{"compound": "Bi2TiFeO6", "space_group": "Amm2", "method": "PBE", "remark": "doubtful: it relaxed to a cell whose proportions differ from the given one's by over 8%", "formation energy [eV per atom]": -1.7}
{"compound": "FeCoNi2", "space_group": "P-3m1", "method": "PBE", "magnetic moment [μB per atom]": 1.4}
{"compound": "Tl2CdSnTe4", "space_group": "I-42m", "method": "PBE", "lattice constant a [Å]": 8.690, "lattice constant c [Å]": 7.310, "density [g/cm³]": 6.919, "mean distance to the nearest neighbour [Å]": 3.034, "shortest distance from Tl to its first shell of neighbours [Å]": 3.644, "longest distance from Tl to its first shell of neighbours [Å]": 3.716, "measured": "a = 8.425 Å"}
{"compound": "SnSb2Te4", "system": "two-dimensional (2D) nanosheet", "method": "RPBE", "electron affinity [eV]": 4.0}